* In3GaP4 (Amm2), point defect Al(Ga), 1 in 4: DFT (PBE) (remark: doubtful: it includes the strain energy of another functional's geometry) substitutional energy -0.49 eV
* α-quartz germanium dioxide (P3121), point defect V(Ge)×, 27-atom cell: r2SCAN meta-GGA calculated max. energy gap near E_F 1.507 eV, calculated gap between the highest occupied and lowest unoccupied levels 1.162 eV [experiment: undoped GeO2 (hexagonal, quartz type, P3121): band gap 6.6 eV]
* Zr6CN3 (R3), point defect B(N) (site 1 of 3), 1 in 9: DFT (PBE) cell length a 5.706 Å, unit-cell parameter c 15.90 Å, average nearest-neighbor distance at the 6-coordinate dopant site 2.377 Å, relative change in volume per atom 1.286 %
* Pd2InSb (Pmma), (100) surface, 10.5 Å film: DFT (PBE) work function φ 4.35 eV
* CoNiBr4 (C2/m), sheet, 1 layer: AM05 work function φ 5.68 eV
* vacancy-ordered double perovskite rubidium hexachlorostannate: GW (G₀W₀@PBE) calculated energy gap 5.03 eV [experiment: optical gap 4.42 eV (powder, diffuse reflectance)]
* SnSi7 (P-43m), neutral Sn-on-Si antisite (next to 4 Si), 32-atom cell, Sn-rich: r2SCAN meta-GGA formation energy 0.48 eV
* Fe2PtPd(110) surface (Pmmm), 8.7 Å film: PET-OMat-S (machine-learned potential) γ_surf 1.70 J/m2
* AgCu2Sn(001) surface (Cmcm), 4.4 Å film: r2SCAN meta-GGA γ_surf 0.90 J/m2
* Sn3PbTe4 (Pm-3m): SevenNet-l3i5 (machine-learned potential) θ_D from elastic constants 186.4 K
* Sc2CSe(11-20) surface (P3m1), 7.6 Å film: DFT (PBE) γ_surf 0.60 J/m2
* rock-salt silver chloride (Fm-3m), point defect Cd(Ag), 1 in 16: MACE-MPA-0 (machine-learned potential) substitutional energy -0.91 eV
* palladium(111) surface, 11.4 Å film: PW91 calculated energy gap 0.00 eV [experiment: bulk Pd (Fm-3m): band gap 0 eV (a metal, no gap)]
* Sn3Ge5 (R3): DFT (PBE) calculated energy gap 0.00 eV
* In2SbAs (P-4m2): DFT-LDA calculated energy gap 0.00 eV [experiment: InAs0.50Sb0.50 (alloy, zinc blende, F-43m): band gap 0.11 eV (film, 5 K, magneto-infrared transmission)]
* Sb2NbVO10 (Pm): SCAN (remark: doubtful: it includes the strain energy of another functional's geometry) E_form -1.86 eV atom⁻¹